Calculated properties

HSE06@PBE gives wurtzite CdTe (space group P6₃mc) a calculated direct gap Eg,dir of 1.490 eV. Measurements on CdTe (P63mc) find a band gap of 1.47 eV (film, UV-Vis absorption).
DFT-PBEsol gives CdMgSTe (space group R3m) an enthalpy of formation of -0.8 eV atom⁻¹.